Computed values

Compound, Space group, Case, Theory, Result, lab value
Hf2BBi2, P-3m1, -, r²SCAN, density 10.94 g cm⁻³; signed distance to the hull of all other phases (positive above) 9 meV per atom; cohesive energy 5.16 eV per atom; total density of states (TDOS) at E_F 0.27 per eV per atom, -
10^16 cm⁻³ Li-doped ZnTe from growth at 570 °C and anion share 1, -, -, HSE (33% exact exchange) defect and phase energies in mass action, log₁₀ solid solubility (cm⁻³) 19.17; solute supersaturation Δμ -0.843 eV, -
AlSi34BC34N2, P3m1, Sc_{Si} center, r²SCAN, acceptor emission bandwidth at RT 0.42 eV; Huang–Rhys parameter S of the defect center 4.3, -
Rb2ZnSnTe4, I-42m, -, r²SCAN+rVV10, density 5.19 g cm⁻³; signed distance to the hull of all other phases (positive above) -11 meV per atom; cohesive energy 2.88 eV per atom, -
ScRhTe, F-43m, -, HSE06, computed VBM–CBM gap 1.1 eV, -
Na3ScV2O8, C2/m, -, r²SCAN, total magnetic moment per atom 0.0 μB/atom, -
Bi2ScReO8, P-1, -, r²SCAN, average volume per atom 15 Å^3/atom, -
Na3Al2(PO4)3, C2/c, "gap: G0W0, wavelength: 193, thickness: 500", r²SCAN with independent particles and G0W0's gap, difference in optical absorption threshold between polarizations 0.26 eV; linear absorption coefficient at a wavelength of 193 nm 0.00 per μm; theoretical maximum solar cell efficiency for a film 500 nm thick 0.0 %; IPA optical dielectric constant 2.31; ν_d 118.6, -
Rh2ZrTe4, C2/m, -, r²SCAN+rVV10, average volume per atom 24 Å^3/atom, -
PrPt2H2, P6/mmm, (10-11) surface, r²SCAN, specific surface energy 1.0 J m⁻², -
CaPt2Ge2, P4/nmm, -, r²SCAN+rVV10, formation energy per atom -0.8 eV per atom, -
OsRhPt7Au(0 1 0) surface, Pm, -, "learned potential, on a structure that it relaxed and DFT didn't", adsorption energy of atomic nitrogen with the structure optimized and evaluated by a machine-learning potential -0.28 eV; adsorption energy of atomic oxygen with the structure optimized and evaluated by a machine-learning potential 0.21 eV; E_ads(N) − E_ads(O) (MLIP relaxation and energies) -0.50 eV, -
LiAl3Ti2O9, P-3, -, PBEsol, density 3.89 g cm⁻³, -
AgH, F-43m, -, r²SCAN+rVV10, formation energy per atom 0.2 eV per atom, -
CsCuNiSe2, I-4m2, -, PBE, density 5.64 g cm⁻³; signed distance to the hull of all other phases (positive above) 80 meV per atom; cohesive energy 3.35 eV per atom; total density of states (TDOS) at E_F 0.73 per eV per atom, -
CaSc3Ge4, Pmm2, -, r²SCAN, total magnetic moment per atom 0.0 μB/atom, -
ScPSe(1 0 0) surface, Pnma, -, r²SCAN+rVV10, specific surface energy 0.4 J m⁻², -
NaBe12S12Cl, R3, -, r²SCAN, average volume per atom 15 Å^3/atom, -
MgZrIr2Sb2, P-4m2, -, r²SCAN, formation energy per atom -0.8 eV per atom, -
HfZr2, C2/m, (401) surface, r²SCAN, specific surface energy 1.9 J m⁻², -
TiRhAs(1 1 1) surface, Pnma, -, r²SCAN, vacuum work function 4.2 eV, -
6R-PbI2, R-3m, -, HSE06, computed VBM–CBM gap 3.0 eV, "PbI2 (hexagonal, P-3m1): band gap = 2.32 eV (298 K)"
LuTaO4 (lutetium tantalate), I41/a, -, r²SCAN, average volume per atom 12 Å^3/atom, LuTaO4 (P2/c): volume = 11.92 Å³/atom (diffraction)
AlB2-type ThNi2, -, -, PBE, average volume per atom 18 Å^3/atom, volume = 17.34 Å³/atom (diffraction)